Computed values

formula  space group  system  method  remark  result  measured
wurtzite AlAs  P63mc  Si substituting for Al, 6.25% Si  DFT (PBE)  -  a 4.048 Å; lattice parameter c 6.644 Å; average distance from the dopant site to its 4 nearest neighbors 2.468 Å; lattice volume change on a per-atom basis -0.042 %  -
Sc4O3Se2S  C2  As substituting for Se, 1 in 8  DFT (PBE)  -  a 10.10 Å; b lattice parameter 5.995 Å; lattice parameter c 6.509 Å; average distance from the dopant site to its 4 nearest neighbors 2.688 Å; lattice volume change on a per-atom basis 0.046 %  -
α2-trititanium aluminide  -  -  DFT (PBEsol)  -  a 5.694 Å; lattice parameter c 4.599 Å  a = 5.77, c = 4.64 Å (DO19)
Al2NAs  P3m1  -  DFT (PBEsol)  -  a 3.522 Å; lattice parameter c 5.950 Å; density 3.713 g/cc; mean NN distance 2.054 Å; average bond length from As to its 4 closest atoms 2.367 Å  -
MoSSe  P-3m1, No. 164  P_Se, 1 in 8  PBE+D3(BJ)  -  a 3.217 Å; lattice parameter c 12.16 Å; average distance from the dopant site to its 3 nearest neighbors 2.422 Å; lattice volume change on a per-atom basis -1.652 %  -
Hf5CN4  R-3m, No. 166  -  DFT (PBE)  -  a 3.225 Å; lattice parameter c 39.47 Å  -
low cristobalite (silica)  -  -  DFT (PBEsol)  -  a 5.045 Å; lattice parameter c 7.035 Å; density 2.228 g/cc; mean NN distance 1.620 Å; smallest interatomic separation 1.620 Å  a = 4.971, c = 6.928 Å (296 K, diffraction), density = 2.26 g/cm³ (cristobalite, X-ray density, phase in fly ash sintered at 1200 C, X-ray diffraction)
HfZrCrN3  P3m1  Al substituting for Cr, 1 in 6  DFT (PBE)  -  a 3.167 Å; lattice parameter c 7.508 Å; average distance from the dopant site to its 6 nearest neighbors 2.087 Å; lattice volume change on a per-atom basis 0.069 %  -
Sc3Ga2AlN6  Cm  S substituting for N (site 4 of 6), 1 in 18  DFT (PBE)  -  a 11.73 Å; b lattice parameter 3.393 Å; lattice parameter c 7.883 Å; average distance from the dopant site to its 4 nearest neighbors 2.410 Å; lattice volume change on a per-atom basis 1.805 %  -
AlGa2P3  Imm2, No. 44  -  DFT (PBE)  -  a 3.896 Å; b lattice parameter 11.68 Å; lattice parameter c 5.505 Å; density 3.437 g/cc; mean NN distance 2.382 Å; smallest interatomic separation 2.381 Å  -
monoclinic hafnium oxide  -  Zr_Hf, 1 in 8  DFT (r2SCAN)  -  a 5.101 Å; b lattice parameter 5.167 Å; lattice parameter c 5.277 Å; average distance from the dopant site to its 7 nearest neighbors 2.156 Å; lattice volume change on a per-atom basis 0.479 %  -
ZnCuO2  P-4m2, No. 115  under +1% of biaxial strain in the (001) plane  DFT (LDA)  -  a 3.204 Å; lattice parameter c 8.624 Å  -
SnGe2SeTe2  Cm, No. 8  -  DFT (r2SCAN)  -  a 7.860 Å; b lattice parameter 4.205 Å; lattice parameter c 10.31 Å  -
Zr2Hf3N5  R-3m, No. 166  Cl_N (site 1 of 3), 20% Cl  DFT (PBEsol)  -  a 3.184 Å; lattice parameter c 43.93 Å; average distance from the dopant site to its 6 nearest neighbors 2.828 Å; lattice volume change on a per-atom basis 11.56 %  -
Bi2SrO4  -  two-dimensional structure  DFT (PBE)  -  a 4.365 Å; b lattice parameter 6.542 Å; mean NN distance 2.143 Å; distance between the outermost atomic planes 6.450 Å; average bond length from Sr to its 7 closest atoms 2.660 Å  -
TiNiO2Br2  Pmm2, No. 25  -  rev-vdW-DF2  -  a 3.377 Å; b lattice parameter 3.848 Å; lattice parameter c 8.169 Å; density 4.667 g/cc; mean NN distance 2.144 Å; average layer spacing d_avg 8.169 Å  -
AlGaIn4P6  P1, No. 1  -  DFT (PBEsol)  -  a 4.051 Å; b lattice parameter 8.102 Å; lattice parameter c 9.077 Å  -
ZrHfGe2O8  I-4, No. 82  Al_Ge (site 2 of 2), 1 in 4  DFT (PBE)  -  a 4.911 Å; lattice parameter c 10.62 Å; average distance from the dopant site to its 4 nearest neighbors 1.814 Å; lattice volume change on a per-atom basis -0.225 %  -
Zn2PI  P3m1, No. 156  -  DFT (PBEsol)  -  a 4.028 Å; lattice parameter c 7.153 Å; density 4.768 g/cc; mean NN distance 2.397 Å; smallest interatomic separation 2.249 Å  -
Ag3Sb  Pmmn  -  DFT (PBEsol)  -  a 4.813 Å; b lattice parameter 5.902 Å; lattice parameter c 5.246 Å; density 9.926 g/cc; mean NN distance 2.917 Å; smallest interatomic separation 2.903 Å  a = 4.85, b = 5.99, c = 5.24 Å (diffraction, on the paper's own axes); Ag3Sb (dyscrasite, Pmm2): density = 9.74 g/cm³
MoTiN2  P-6m2, No. 187  Sb_Mo, 25% Sb  DFT (PBEsol)  -  a 2.892 Å; lattice parameter c 5.545 Å; average distance from the dopant site to its 6 nearest neighbors 2.287 Å; lattice volume change on a per-atom basis 4.231 %  -
CrVO4-type PVO4  Cmcm, No. 63  -  DFT (PBE)  not the ground state  a 5.275 Å; b lattice parameter 7.916 Å; lattice parameter c 6.438 Å; density 3.606 g/cc; mean NN distance 1.623 Å; average bond length from P to its 4 closest atoms 1.564 Å  a = 5.232, b = 7.774, c = 6.285 Å (X-ray diffraction, on the paper's own axes)
Zr2AlN3  I4/mmm  -  DFT (PBEsol)  -  a 3.134 Å; lattice parameter c 13.30 Å; density 6.393 g/cc; mean NN distance 2.115 Å; smallest interatomic separation 2.011 Å  -
Nb3W3C5  Cm  -  DFT (PBEsol)  -  a 5.376 Å; b lattice parameter 9.330 Å; lattice parameter c 5.334 Å; conventional unit cell angle β 109.9 deg  -
ZnMgO2  Pmma, No. 51  under +2% of biaxial strain in the (100) plane ({0001} on the underlying hexagonal axes)  PBE+D3(BJ)  -  a 4.242 Å; b lattice parameter 3.559 Å; lattice parameter c 6.126 Å  -
Ga4InAs5  Cm, No. 8  Zn_Ga (site 3 of 4), 1 in 12  DFT (PBE)  -  a 7.135 Å; b lattice parameter 4.120 Å; lattice parameter c 17.01 Å; average distance from the dopant site to its 4 nearest neighbors 2.485 Å; lattice volume change on a per-atom basis -0.960 %  -
Nb4C3N  P-6m2, No. 187  W_Nb (next to 6 C), 12.5% W  DFT (r2SCAN)  -  a 6.022 Å; lattice parameter c 2.859 Å; average distance from the dopant site to its 6 nearest neighbors 2.222 Å; lattice volume change on a per-atom basis -1.399 %  -
TaHf2Sr3O9  P4/mmm, No. 123  Cl_O (site 2 of 4), 1 in 18  DFT (r2SCAN)  -  a 4.075 Å; lattice parameter c 12.79 Å; average distance from the dopant site to its 2 nearest neighbors 2.437 Å; lattice volume change on a per-atom basis 4.023 %  -
Mo4Se5S3  -  two-dimensional structure  DFT (PBEsol)  -  a 6.434 Å; b lattice parameter 11.13 Å; mean NN distance 2.441 Å; distance between the outermost atomic planes 3.417 Å; average bond length from Mo to its 6 closest atoms 2.469 Å  -
Ga12SbTe8Se3  P31m, No. 157  middle pair  r2SCAN+D3(BJ)  -  a 6.963 Å; lattice parameter c 32.88 Å; shortest Sb···Sb pair distance d_min 4.942 Å  -
NbW2CN2  P-6m2  -  DFT (LDA)  -  a 2.888 Å; lattice parameter c 8.471 Å  -
NbTaY2O8  C2, No. 5  -  DFT (PBE)  -  a 7.065 Å; b lattice parameter 11.07 Å; lattice parameter c 5.104 Å; conventional unit cell angle β 131.1 deg  -